How well do first-principles methods describe ErSF (P4/nmm)?

Volume. Calculations give 15.61 Å³/atom with r2SCAN, 15.94 Å³/atom with PBE and 15.43 Å³/atom with r2SCAN+rVV10. Measurements give 15.94 Å³/atom (diffraction).

Density. Calculations give 7.58 g/cm³ with PBE, 7.72 g/cm³ with r2SCAN and 7.83 g/cm³ with r2SCAN+rVV10. Measurements give 7.63 g/cm³ (tetragonal PbFCl type, X-ray density).